DFT results

Task: estimate the vdW-DF-C09 result for monoclinic Ag2CdGeSeTe3 (Cm) (remark: doubtful: the gap is so narrow that the bands may be crossed or inverted).
Answer: calculated VBM–CBM gap 0.12 eV

Q: What does B1WC give for monoclinic CsRbThPbS4 (P2/m)?
A: The calculated VBM–CBM gap is 2.74 eV.

Q: What does EV93 give for NaHSe (C2)?
A: The calculated VBM–CBM gap is 3.18 eV.

Task: estimate the HSE result for tetragonal HfPt5Al4 (P4/mmm).
Answer: calculated VBM–CBM gap 0.00 eV

Task: estimate the HSE result for monoclinic Ge4O2SBr2 (C2/m).
Answer: calculated VBM–CBM gap 1.76 eV

Task: estimate the HSE12s result for orthorhombic Si5C (Imm2) (at 6 GPa).
Answer: calculated VBM–CBM gap 0.00 eV

Task: estimate the PBE0 result for monoclinic AlInSi2O7 (C2).
Answer: calculated VBM–CBM gap 6.18 eV

Q: What does HSEsol give for trigonal Sr3Ag2Cu2P4 (P-3m1)?
A: The calculated VBM–CBM gap is 0.00 eV.

Task: estimate the evGW0@r2SCAN result for rhombohedral TeSeO6 (R-3) (-1.2% uniaxial strain along [0001]).
Answer: calculated VBM–CBM gap 3.08 eV

Q: What does SCAN+rVV10 give for Ru2Rh4In5Ga (I4mm) (+3% uniaxial strain along [110], other dimensions held)?
A: The calculated VBM–CBM gap is 0.00 eV.

Task: estimate the DFT-LDA result for hexagonal PdCu6Ge (P-6m2).
Answer: calculated VBM–CBM gap 0.00 eV

Task: estimate the HSE06+D3(BJ) result for 3R-MoSSe (R3m).
Answer: calculated VBM–CBM gap 1.13 eV
As measured, MoSSe (P3m1) has an optical gap of 1.78 eV (film, 1 layer, 0 K, photoluminescence of the neutral exciton).

Q: What does HSE give for orthorhombic La2Y2O4TeSe (Amm2) (-1% biaxial strain in the (001) plane)?
A: The calculated VBM–CBM gap is 2.88 eV.

Q: What does AM05 give for 8H-ZnS (P63mc) (+1.6% biaxial strain in the (11-20) plane)?
A: The calculated VBM–CBM gap is 1.97 eV.
In experiments on unstrained ZnS (8H, P63mc), the band gap is 3.83 eV.

Task: estimate the GGA-PBEsol result for orthorhombic NbRuIrCo (Pmmm) (-0.8% biaxial strain in the (001) plane).
Answer: calculated VBM–CBM gap 0.00 eV

Q: What does TPSSh give for trigonal Ca3N2 (P-3m1) (+2.4% biaxial strain in the (10-10) plane)?
A: The calculated VBM–CBM gap is 2.10 eV.
As measured, unstrained Ca3N2 (α, anti-bixbyite, Ia-3) has a band gap of 1.55 eV.

Task: estimate the LDA+U result for Mg3Lu (Fm-3m).
Answer: calculated VBM–CBM gap 0.00 eV

Q: What does HSE give for orthorhombic AgLaY (Cmcm) (on the lattice of MgLaY)?
A: The calculated VBM–CBM gap is 0.00 eV.

Task: estimate the PBEsol0 result for orthorhombic MgCd2Se2Te (Cmc21) (on the lattice of MgZn2Se2Te).
Answer: calculated VBM–CBM gap 2.34 eV

Q: What does HSE give for cubic Ni7Cu (Fm-3m) (on the lattice of Pd7Cu)?
A: The calculated VBM–CBM gap is 0.00 eV.

Task: estimate the TPSSh result for tetragonal ordered CsLiSe0.5Te0.5 (P4mm).
Answer: calculated VBM–CBM gap 3.11 eV

Q: What does HSE give for Cu2O (Pn-3m)?
A: The calculated VBM–CBM gap is 1.96 eV.
Measurements on it find a band gap of 2.0 eV (cuprite).

Q: What does mTASK give for monoclinic Na2Pb2S3 (C2/m)?
A: The calculated VBM–CBM gap is 2.95 eV.

Q: What does HSE give for tetragonal ordered BeSn0.5Ge0.5As2 (I-4) (+1% biaxial strain in the (001) plane)?
A: The calculated VBM–CBM gap is 1.33 eV.